Computed values

Q: What does PBEsol give for a neutral vacancy on the oxygen sublattice (next to 1 Sc and 3 Zn) in ScZnInO4 [R3m] (supercell of 28 atoms)?
A: The average outward relaxation of the first-neighbor shell around the defect is -0.064 angstrom and the max. displacement of host atoms is 0.174 angstrom.

Task: estimate the PBE+D3(BJ) result for a 2D slab of In2GaSe3 [Cm] (layer count 2).
Answer: mean nearest-neighbour (NN) spacing 2.571 angstrom, height difference Δz between the highest and lowest atoms 13.82 angstrom and average layer-to-layer distance 8.243 angstrom

Task: estimate the WC result for a neutral vacancy on the cobalt sublattice in TiCoSi [P31m] (supercell of 27 atoms).
Answer: density of states N(E) averaged over approximately EF ± 0.4 eV 0.739 states/eV per atom

Task: estimate the HSE06 result for a (100)-oriented gallium orthophosphate surface [I-4] (4.9 Å thick layer).
Answer: electron affinity 4.60 eV

Q: What does HSE06 give for a (110)-oriented zinc-blende cuprous chloride surface [F-43m] (11.2 Å thick layer)?
A: The calculated band gap Eg is 3.10 eV.
In experiments on bulk CuCl (F-43m), the band gap is 3.4 eV.

Task: estimate the PBEsol result for TaRu [R-3m].
Answer: density of states N(E) averaged over approximately EF ± 0.2 eV 1.177 states/eV per atom and average vF 4.323 10⁵ m/s

Task: estimate the PBE result for a (100)-oriented Zn5S2Se2Te surface [I-4m2] (8.1 Å thick layer).
Answer: ionization potential 5.27 eV

Task: estimate the PET-OMat-S (machine-learned potential) result for B1 indium(II) selenide.
Answer: volume 26.0 Å3/atom

Task: estimate the r2SCAN result for neutral lithium in an interstitial position in orthorhombic cadmium diphosphide (P-rich limit, 24-atom supercell).
Answer: defect formation energy 0.29 eV

Task: estimate the revPBE result for a (110)-oriented chalcopyrite copper aluminum telluride surface (4.3 Å thick layer).
Answer: calculated band gap Eg 1.95 eV
Experimentally, bulk CuAlTe2 (I-42d) has a band gap of 2.06 eV (approximate).

Q: What does PET-MAD-S 1.6 (machine-learned potential) give for the (100) surface of matlockite-type SrFBr [P4/nmm] (4.2 Å film)?
A: The surface energy γ is 0.29 J/m2.

Task: estimate the PW91 result for TiVO4 [Cm].
Answer: magnetic moment 0.17 μB per atom